DFT results

| Crystal | Space group | Case | Method | Remark | Result | experiment |
|---|---|---|---|---|---|---|
| Ti3MoCo8 | R3m | - | DFT (PBE) | doubtful: it includes the strain energy of another functional's geometry | formation energy -0.2 eV per atom | - |
| A15 V3Ga | Pm-3n | at 16 GPa | DFT (PBEsol) | - | total density of states (TDOS) at E_F 1.956 states/eV per atom | - |
| Sr2ZnMoO6 | Fm-3m | +2.25% biaxial strain in the (110) plane | DFT (PBEsol) | - | mean atomic volume 13 Å³/atom | unstrained Sr2ZnMoO6 (I4/m): volume 12.46 Å³/atom (diffraction) |
| tetragonal FeSi2 | - | - | DFT (PBE) | - | mean atomic volume 13 Å³/atom | volume 12.88 Å³/atom (diffraction) |
| TeMoO6 | P21/m | on the lattice of WMoO6 | rev-vdW-DF2 | - | mean NN distance 1.832 Å; average distance from the Te site to its 5 nearest neighbors 1.948 Å | - |
| omega-phase Ti | - | +1% uniaxial strain along [11-20], other dimensions held | GFN1-xTB (tight binding) | - | strain energy 2.092 meV atom⁻¹; axial stress under uniaxial loading (tensile positive) 2.274 GPa | - |
| MgZn2In2O6 | R3m | - | MACE-MPA-0+D3(BJ) (machine-learned potential) | - | mean atomic volume 13 Å³/atom | - |
| BaNi2P2 | I4/mmm | -1% biaxial strain in the (001) plane | DFT (r2SCAN) | - | density of electronic states g(E) within roughly 0.2 eV on either side of the Fermi level 0.700 states/eV per atom | - |